{"formula": "tetragonal GdBiCuO4", "sg": "I4mm", "xc": "r²SCAN+rVV10", "volume [Å³/atom]": 13.3}
{"formula": "monoclinic ZnNiP4O12", "sg": "C2/c", "xc": "r²SCAN+U", "volume [Å³/atom]": 11.7, "expt.": "volume 11.65 Å³/atom (diffraction)"}
{"formula": "YLaO3", "sg": "Ia-3", "case": "statistically disordered mixed crystal", "xc": "r2SCAN", "volume [Å³/atom]": 16.6}
{"formula": "monoclinic TiSbSe4", "sg": "C2/m", "xc": "r²SCAN+rVV10", "volume [Å³/atom]": 24.8}
{"formula": "tetragonal CuAl3P2Se2", "sg": "P-4m2", "xc": "r2SCAN", "volume [Å³/atom]": 21.1}
{"formula": "Sc0.25Ti0.75Te", "sg": "P6_3/mmc", "case": "statistically disordered mixed crystal", "xc": "r²SCAN+rVV10", "volume [Å³/atom]": 23.2}
{"formula": "Co2Mn0.75V0.25Al", "sg": "Fm-3m", "case": "random alloy", "xc": "r2SCAN", "volume [Å³/atom]": 11.5}
{"formula": "columbite-type magnesium niobate", "xc": "r2SCAN", "volume [Å³/atom]": 11.3, "expt.": "volume 11.31 Å³/atom (diffraction)"}